Computed values

## B₄P₃N in P4̄3m
DFT-PBEsol results
average electron effective mass: 0.44 mₑ

## Al₄GaSb₅ in R3m
DFT-PBE results
average electron effective mass: 0.05 mₑ

## r-BN, two-dimensional crystal, 2 layers
DFT (LDA) results
average electron effective mass: 0.50 mₑ

## BaPbHfZrO6 in Pmmm
r²SCAN+rVV10 results
remark: doubtful
average electron effective mass: 0.65 mₑ

## BiSbSe2Te in P2/m
PBE+D3(BJ) results
average electron effective mass: 0.11 mₑ

## SnMg₂SiN₄ in Pc
DFT-PBEsol results
average electron effective mass: 0.24 mₑ

## Ga2TeSe in P-3m1
DFT (LDA) results
remark: doubtful: the gap is so narrow that the bands may be inverted
average electron effective mass: 0.05 mₑ

## gamma-InSe in R3m
optB88-vdW results
average electron effective mass: 0.07 mₑ
experiment: electron mass 0.081 m_e (layered, along c, cyclotron resonance)

## Ti₂ZrGeO₈ in Pm
revPBE results
average electron effective mass: 1.71 mₑ

## BiNaAsBr in R3m
PBE+D3(BJ) results
average electron effective mass: 0.31 mₑ

## InAlSc₈La₂N₁₂ in C2/m
DFT-r2SCAN results
average electron effective mass: 0.41 mₑ

## RbK₂B₂Ta₃O₁₂ in Amm2
mBJ results
average electron effective mass: 0.73 mₑ

## ZrCl₄ in P2/c
PBE+D3(BJ) results
remark: doubtful
average electron effective mass: 3.10 mₑ

## Mg3AsP in Cmme
PW91 results
average electron effective mass: 0.30 mₑ

## TlNaGeF₆ in F4̄3m
DFT-PBEsol results
remark: doubtful
average electron effective mass: 1.77 mₑ

## CsK3Ag2SbBi in Pm
DFT-PBE results
average electron effective mass: 0.21 mₑ

## NbTaScYO₈ in P2
TPSS results
remark: doubtful
average electron effective mass: 2.69 mₑ

## Ba₆N₂AsP in Fm3̄m
DFT-r2SCAN results
remark: doubtful: the gap is so narrow that the bands may be inverted
average electron effective mass: 0.29 mₑ

## NbAlO₄ in Pnc2
DFT (LDA) results
remark: doubtful
average electron effective mass: 3.16 mₑ

## 4H-SnS₂, two-dimensional crystal, 4 layers
PBE+D3(BJ) results
average electron effective mass: 0.36 mₑ

## TeMoO₆ in P4/mmm
DFT (LDA) results
average electron effective mass: 0.24 mₑ

## GaInSe₂ in P3m1, two-dimensional crystal, 4 layers
PBE+D3(BJ) results
average electron effective mass: 0.14 mₑ

## Ge₄TeS₃ in R3m
DFT-PBE results
remark: doubtful
average electron effective mass: 0.15 mₑ

## KYF4 in R-3m
r²SCAN+SOC results
average electron effective mass: 0.57 mₑ

## H₂CuSO₅ in P1̄, two-dimensional crystal, 1 layer
PBE+D3(BJ) results
average electron effective mass: 5.34 mₑ

## PbCs₂GeCl₆ in Fm3̄m
DFT-PBEsol results
average electron effective mass: 0.20 mₑ

## W2Se3Te in Pmn21
rev-vdW-DF2 results
remark: doubtful
average electron effective mass: 0.61 mₑ

## CdHg3I3Br5 in Pmm2
PBE+D3(BJ) results
average electron effective mass: 0.23 mₑ

## 2H-WTe₂, two-dimensional crystal, 4 layers
rVV10 results
average electron effective mass: 0.47 mₑ

## AlZnScO₄ in R3m
DFT-PBEsol results
average electron effective mass: 0.31 mₑ

## Ti₂GeSiO₈ in C2
DFT-PBEsol results
remark: doubtful
average electron effective mass: 4.54 mₑ

## BiSeI in Pnma
DFT-PBEsol results
average electron effective mass: 0.25 mₑ